DFT results

HSE06 hybrid DFT gives Nb4Pd [Fmmm, No. 69] a formation energy from the elements of -0.2 eV atom⁻¹. mBEEF predicts that KH2SI [Pmma] has a formation energy from the elements of -0.8 eV atom⁻¹. r2SCAN+SOC predicts that BaLaPt4 [F-43m, No. 216] has a formation energy from the elements of -0.9 eV atom⁻¹. vdW-DF-cx gives Mg2ScNi3 [P4/mmm] a formation energy from the elements of -0.3 eV atom⁻¹. DFT-LDA predicts that Cu4S4Ti [I-42m, No. 121] (remark: doubtful: it includes the strain energy of another functional's geometry) has a formation energy from the elements of -0.7 eV atom⁻¹. HSE06 hybrid DFT predicts that Mg5Pd3ScZn3 [Imm2, No. 44] has a formation energy from the elements of -0.5 eV atom⁻¹. DFT (PBEsol) predicts that HgS2Sn [R-3m, No. 166] has a formation energy from the elements of -0.3 eV atom⁻¹. DFT-LDA predicts that CuZn2Zr3 [P4mm, No. 99] (remark: doubtful: it relaxed to a cell whose proportions differ from the given one's by over 8%) has a formation energy from the elements of -0.2 eV atom⁻¹. RPA@r2SCAN gives O6Pd2Ti [P-31m, No. 162] a formation energy from the elements of -1.2 eV atom⁻¹. r2SCAN meta-GGA predicts that Al2BGaP4 [Pmm2, No. 25] has a formation energy from the elements of -0.5 eV atom⁻¹. DFT (PBEsol) predicts that GeSn4S5 [R-3m] has a formation energy from the elements of -0.4 eV atom⁻¹. OFR2 gives CuGaSrZn2 [Imm2, No. 44] a formation energy from the elements of -0.3 eV atom⁻¹. r2SCAN meta-GGA gives Ag4PdSr [F-43m, No. 216] a formation energy from the elements of -0.2 eV atom⁻¹. RPA@r2SCAN predicts that LiTe2Y [P3m1, No. 156] has a formation energy from the elements of -1.5 eV atom⁻¹. When Cu2GeS3 (Cc) is measured, the formation enthalpy is -213.7 kJ/mol (298 K, EMF with Cu4RbCl3I2 solid electrolyte). PET-OMat-S (machine-learned potential) gives Cu2GeS3 [Cmc2_1, No. 36] a formation energy from the elements of -0.3 eV atom⁻¹. DFT-LDA gives LiHSe [R3m] a formation energy from the elements of -0.6 eV atom⁻¹. Experimentally, As2Fe (Pnnm) has a formation enthalpy of -86 kJ/mol, or -0.2971 eV/atom (powder, high-temperature calorimetry by Stolyarova). MACE-MPA-0 (machine-learned potential) predicts that löllingite (As2Fe) has a formation energy from the elements of -0.3 eV atom⁻¹. MACE-MPA-0 (machine-learned potential) gives LiMg3Zn6Al2 [R3m] a formation energy from the elements of -0.1 eV atom⁻¹. r2SCAN+SOC gives HfPtS2Se2 [P-3m1] (remark: doubtful: it includes the strain energy of another functional's geometry) a formation energy from the elements of -1.1 eV atom⁻¹. mBEEF predicts that Ga2InNSb2 [Imm2, No. 44] has a formation energy from the elements of -0.1 eV atom⁻¹. PET-MAD-S 1.6 (machine-learned potential) gives SrPb2S3 [P-3m1] a formation energy from the elements of -1.3 eV atom⁻¹. MACE-MPA-0 (machine-learned potential) predicts that K2Li2O4Pt [C2/m, No. 12] has a formation energy from the elements of -1.4 eV atom⁻¹. MS0 predicts that In3GaTe2SeS [Cm] (remark: doubtful: it includes the strain energy of another functional's geometry) has a formation energy from the elements of -0.4 eV atom⁻¹. vdW-DF3-opt1 predicts that Li3SbS4 [I-42m] has a formation energy from the elements of -1.0 eV atom⁻¹. r2SCAN meta-GGA predicts that Ba6S2Se3Te [C2/m, No. 12] has a formation energy from the elements of -2.3 eV atom⁻¹. PET-MAD-S 1.6 (machine-learned potential) gives CdPb5Se6 [C2/m, No. 12] a formation energy from the elements of -0.7 eV atom⁻¹. HSE06 hybrid DFT gives HfRuZr [I4mm, No. 107] (remark: doubtful: it includes the strain energy of another functional's geometry) a formation energy from the elements of -0.6 eV atom⁻¹. r2SCAN meta-GGA gives Br4Cl2CsInZn [C2, No. 5] a formation energy from the elements of -1.4 eV atom⁻¹. PET-OMAD-S+D3(BJ) (machine-learned potential) gives MgGaAlSeS2Te [P1] a formation energy from the elements of -0.9 eV atom⁻¹. TM predicts that Ca4SSe3 [P4/mmm, No. 123] has a formation energy from the elements of -2.1 eV atom⁻¹. PET-OMat-S (machine-learned potential) predicts that Al2In3PSb4 [R3m, No. 160] has a formation energy from the elements of -0.1 eV atom⁻¹. DFT-LDA predicts that BaCaO2 [P6_3/mmc, No. 194] has a formation energy from the elements of -3.3 eV atom⁻¹.